Simulation summary

Crystal, Symmetry, experiment, Theory, Result
Mg-Ta-Co-Ru compound MgTaCoRu, #216, -, r2SCAN, intensity reflection coefficient at 450 nm 49 %; intensity reflection coefficient at 550 nm 51 %; intensity reflection coefficient at 633 nm 53 %; intensity reflection coefficient at 650 nm 52 %
SrCa2ZnSe4, Cmcm, -, r2SCAN+rVV10, unsigned quadrupole coupling constant (QCC) of Ca 1.52 MHz; max. NQR freq. (Ca) 0.325 MHz; principal EFG component V_zz at the Zn site -1.51 ×10²¹ V/m²; η of the EFG at Zn 0.95; unsigned quadrupole coupling constant (QCC) of Zn 4.47 MHz; max. NQR freq. (Zn) 1.19 MHz
InVBr4, C2/m, -, r2SCAN+U+rVV10, E_f -0.97 eV/atom
Zr-Rh-Al compound Zr2Rh3Al, #194, -, r2SCAN, intensity reflection coefficient at 450 nm 57 %; intensity reflection coefficient at 550 nm 61 %; intensity reflection coefficient at 633 nm 64 %; intensity reflection coefficient at 650 nm 64 %
C19H11NO3, #2, -, r2SCAN+rVV10 shifted to the HSE06 gap, direct-transition absorption onset at α = 1 × 10⁴ cm⁻¹ 2.92 eV; theoretical onset–gap separation (E_onset − E_gap) 0.08 eV; direct-transition absorption onset at α = 10 × 10⁴ cm⁻¹ 3.03 eV; optical absorption coefficient for vertical transitions at a wavelength of 589 nm 0.00 per μm; photovoltaic efficiency limit of a 0.5 μm film from direct optical transitions 5.4 %
Y2ScHfP4, P2/m, -, r2SCAN, real permittivity ε′ at 633 nm 9.2; imaginary permittivity ε″ at 633 nm 8.1
zinc manganese oxide Zn2Mn9O13, #2, -, r2SCAN+U, dE_g/dP -2.4 meV/GPa; theoretical slope of E_g versus the natural logarithm of volume 0.22 eV; logarithmic derivative of the magnetic moment with respect to volume 0.10; B 94.9 GPa
rubidium yttrium gallium bromide Rb2YGaBr6, #14, -, r2SCAN+rVV10, average Bader volume of Rb 29.0 Å3; average Bader volume of Y 14.7 Å3; average Bader volume of Ga 23.3 Å3; average Bader volume of Br 41.8 Å3
VMo3Cr4, Pmmm, -, r2SCAN, minimum molybdenum–chromium bond distance d_min 2.57 angstrom; minimum vanadium–chromium bond distance d_min 2.58 angstrom
Ca-Ir-Sn compound Ca3Ir4Sn4, #217, -, r2SCAN, electronic density of states N(E_F) with SO coupling 0.65 per eV per atom
CaScCu2, P4/mmm, -, r2SCAN, real permittivity ε′ at 633 nm -4.2; imaginary permittivity ε″ at 633 nm 11
platinum gallium germanide Pt6Ga8Ge, #148, -, r2SCAN, 4s orbital population per Ge atom (occupied states) 1.5; E_F-referenced center of mass of the occupied Ge 4s partial DOS -9.14 eV; 4p orbital population per Ge atom (occupied states) 2.6; E_F-referenced center of mass of the occupied Ge 4p partial DOS -4.87 eV
Mg-Zr-Co compound MgZrCo4, #216, -, r2SCAN, Mg atomic magnetic moment μ(Mg) -0.07 μ_B; Zr atomic magnetic moment μ(Zr) -0.42 μ_B; Co atomic magnetic moment μ(Co) 1.64 μ_B
V2OF8, #13, -, r2SCAN+rVV10, volume 12.8 Å3/atom
CoSnAs, P21/c, -, HSE06, theoretical energy gap 0.00 eV
SnSb2Te4, R-3m, "density = 6.493 g/cm³ (trigonal, calculated from lattice parameters), formation enthalpy = -143.6 kJ/mol (powder, 298 K, EMF of concentration cells)", r2SCAN+rVV10, energy above the ground-state hull 1 meV atom⁻¹; atomization energy per atom 2.90 eV/atom; ρ_calc 6.37 g/cm3; formation enthalpy with spin-orbit coupling -0.166 eV/atom
FeP4O11, #14, -, r2SCAN+U, average Bader volume of Fe 9.7 Å3; average Bader volume of P 2.9 Å3; average Bader volume of O 16.6 Å3
magnesium cobalt phosphide MgCo4P2, #136, -, r2SCAN, unsigned quadrupole coupling constant (QCC) of Co 30.8 MHz; max. NQR freq. (Co) 6.29 MHz; principal EFG component V_zz at the P site 3.46 ×10²¹ V/m²; η of the EFG at P 0.22
potassium lithium thallium iodide KLi2Tl3I6, #12, -, r2SCAN+rVV10, mean Bader effective charge Q_B of K 0.81 e; mean Bader effective charge Q_B of Li 0.92 e; mean Bader effective charge Q_B of Tl 0.58 e; mean Bader effective charge Q_B of I -0.73 e
platinum tin silicide Pt2SnSi, #59, -, r2SCAN, ρλ along the worst axis 18.9 ×10⁻¹⁶ Ω m²
Sc-Pd-Au compound ScPd2Au6, #12, -, r2SCAN, stiffness coefficient c11 185 GPa; stiffness coefficient c12 141 GPa; stiffness coefficient c13 127 GPa; stiffness coefficient c22 191 GPa; stiffness coefficient c23 131 GPa; stiffness coefficient c33 190 GPa
cesium nickel thorium selenide CsNiThSe3, #2, -, r2SCAN+rVV10 shifted to the HSE06 gap, refractive index n (λ → ∞) 2.43; optical dielectric constant 5.92; 589 nm refractive index 2.26; static electronic birefringence 0.437; birefringence at 589 nm 0.789; direct-transition absorption onset at α = 1 × 10⁴ cm⁻¹ 1.83 eV
magnesium scandium indium telluride MgScInTe3, #63, -, r2SCAN+rVV10, Pugh's ratio B/G 2.61; compressional wave velocity 2.89 km s⁻¹; shear wave velocity 1.45 km s⁻¹; average elastic wave velocity v_m 1.63 km s⁻¹; θ_D 156 K; glass limit of κ_lat 0.33 W/m-K
lanthanum tin silicide La6Sn2Si, #38, -, r2SCAN, volume 32.2 Å3/atom
silver gold antimonide Ag2AuSb, #123, -, r2SCAN, ε_2^inter(3 eV) 9.3; ε_2^inter(5 eV) 5.6
C14H18MgO6, P21/c, -, r2SCAN+rVV10, theoretical energy gap 3.45 eV
Rb2Mn2C12O12·2H2O, P21/c, -, r2SCAN+rVV10, Pugh's ratio B/G 2.22; compressional wave velocity 4.91 km s⁻¹; shear wave velocity 2.61 km s⁻¹; average elastic wave velocity v_m 2.91 km s⁻¹; θ_D 389 K; glass limit of κ_lat 1.1 W/m-K
BaPdSn, P21/c, -, r2SCAN, bare Drude plasma energy 1.98 eV; lowest unscreened intraband plasma energy over electric-field directions 1.67 eV; first (lowest) plasmon energy 10.77 eV; negative of the ratio of the real to the imaginary part of the permittivity at 633 nm 0.18; solar absorptance at zero transmittance 49 %; daylight transmittance of a 10 nm film 39 %
Ag2CoMnCl6, R3, -, r2SCAN+U shifted to the HSE06 gap, refractive index for 589 nm light polarised normal to the c axis 1.97; refractive index for 589 nm light polarised parallel to the c-axis 1.93
copper magnesium tantalum oxide CuMg2Ta2O8, #15, -, HSE06, theoretical energy gap 3.52 eV
calcium gadolinium copper telluride CaGdCuTe3, #63, -, r2SCAN+rVV10 shifted to the HSE06 gap, theoretical onset–gap separation (E_onset − E_gap) 0.44 eV; direct-transition absorption onset at α = 10 × 10⁴ cm⁻¹ 2.52 eV; optical absorption coefficient for vertical transitions at a wavelength of 589 nm 3.8 per μm; photovoltaic efficiency limit of a 0.5 μm film from direct optical transitions 19.1 %
SrMoAsO6, P312, -, HSE06, magnitude of the largest Mo magnetic moment within atomic spheres 0.52 μ_B